| compound | symmetry | case | expt. | method | mean atomic volume [Å³/atom] |
|---|---|---|---|---|---|
| ordered In0.2Al0.8As0.6Sb0.4 | R3m | - | - | PET-OMat-S (machine-learned potential) | 27.3 |
| NbN | I41md | - | NbN (Fm-3m): volume = 10.52 Å³/atom (diffraction) | DFT-PBE | 10.9 |
| CSi7 | P3m1 | at 3 GPa | - | DFT (LDA) | 16.8 |
| CoNiSi4 | Imma | - | - | SevenNet-0 (machine-learned potential) | 13.1 |
| BiCd2PTe6 | P31m | - | - | MACE-MPA-0 (machine-learned potential) | 32.0 |
| ordered Ga0.25Al0.75P0.25As0.75 | Pm | - | - | DFT (LDA) | 21.8 |
| CuF4Sb | Cmmm | under 12 GPa pressure | - | RPBE | 13.9 |
| AlAs2I2V | Cm | -4.5% [010] uniaxial strain | - | PBE+D3(BJ) | 24.9 |
| ordered Ga1.5Al0.5O3 | Cm | +2% [001] uniaxial strain | - | DFT (LDA) | 10.1 |
| CuAu-I-type GaAs0.5Sb0.5 | - | - | - | MACE-MPA-0 (machine-learned potential) | 26.7 |
| ordered In0.75Ga0.25Se0.5S0.5 | P3m1 | +3% (0001) biaxial strain | - | PET-MAD-S 1.6+D3(BJ) (machine-learned potential) | 27.6 |
| GaP (gallium phosphide) | R-3m | under 8 GPa pressure | GaP (F-43m) at ambient pressure: volume = 20.24 Å³/atom (diffraction) | DFT-PBEsol | 19.0 |
| CuInSe2 (copper indium diselenide) | R3m | -1.5% (10-10) biaxial strain | unstrained CuInSe2 (I-42d): volume = 24.30 Å³/atom (293 K, diffraction) | MACE-MPA-0 (machine-learned potential) | 24.8 |
| Fe3Ni4Pt | R-3m | - | - | DFT-PBEsol | 11.4 |
| Mn4Te3Se | R-3m | +0.75% uniaxial strain along [0001] | - | MACE-MPA-0 (machine-learned potential) | 23.3 |
| BLaSc3 | Pm-3m | - | - | RPBE | 23.9 |